Simulation summary

[HSE06@PBE] Cd3HgTe4 (Pm), +3% uniaxial strain along [010], other dimensions held: calculated direct band gap = 0.745 eV [experimental value: Cd0.75Hg0.25Te (alloy, F-43m): optical gap = 1.15 eV (film, electrodeposited as x = 0.72, annealed at 300 C with Hg loss, optical absorption)]
[HSE06@PBE] CuPt-type In₀.₅Al₀.₅P: calculated direct band gap = 2.394 eV [experimental value: In0.5Al0.5P (zincblende random alloy, F-43m): smallest direct gap = 2.6 eV (film, low-temperature optical absorption)]